Compound, Symmetry, Case, Functional, Remark, Result, observed
monoclinic CaHfSiO5, "C2/c, #15", -, DFT (PBE), -, mass per unit volume 5.19 g/cm³; signed distance to the hull of all other phases (positive above) 6 meV per atom; E_coh 6.74 eV per atom, -
triclinic Mn2VO6, "P-1, #2", -, r2SCAN+U, -, cell volume per atom 12 Å^3/atom, -
tetragonal LaNi2BiAs, "P4/nmm, #129", -, r2SCAN meta-GGA, -, net spin moment 0.0 Bohr magnetons per atom, -
D023 ZrAl3, I4/mmm, -, the RPA on formation and cohesion (on PBEsol's orbitals), from hcp Zr, ACFDT-RPA formation energy -0.52 eV per atom, formation enthalpy = -196 kJ/mol (Knudsen effusion)
orthorhombic Rb2PtS2, "Immm, #71", -, r2SCAN meta-GGA, -, E_f -1.1 eV per atom, -
hexagonal YAl3C3, "P6_3/mmc, #194", -, HSE06 hybrid DFT, -, calculated minimum direct band gap 1.71 eV, -
orthorhombic VO2, "Pca2_1, #29", transition: Curie, "PBE+U linear response, Monte Carlo", -, Curie temperature from linear-response exchange parameters 230 K, -
tetragonal NaMnGe, "P4/nmm, #129", -, r2SCAN meta-GGA, -, net spin moment 1.3 Bohr magnetons per atom, -
orthorhombic Ti2CuAlB5, "Cmcm, #63", no spin, r2SCAN meta-GGA, -, cell volume per atom 9 Å^3/atom, -
Na2Mn4CdP4, Pmm2, -, r2SCAN meta-GGA, -, cell volume per atom 20 Å^3/atom, -
Ti6CoSb, Pm-3, -, r2SCAN meta-GGA, -, net spin moment 0.1 Bohr magnetons per atom, -
orthorhombic Pb2CuF6, "Cmce, #64", -, r2SCAN meta-GGA, -, mass per unit volume 7.98 g/cm³; signed distance to the hull of all other phases (positive above) -12 meV per atom; E_coh 3.97 eV per atom, -
orthorhombic KFePdF6, "Imma, #74", -, r2SCAN+U, -, mass per unit volume 3.62 g/cm³, -
triclinic TlH2PO4, "P1, #1", -, optB86b-vdW, -, cell volume per atom 14 Å^3/atom, "TlH2PO4 (P21/c): volume = 13.37 Å³/atom (300 K, diffraction)"
hexagonal LiSnN, "P6_3mc, #186", -, optB86b-vdW, -, cell volume per atom 15 Å^3/atom, -
trigonal Li2Mg5Ge3, "P3m1, #156", -, r2SCAN meta-GGA, -, E_f -0.4 eV per atom, -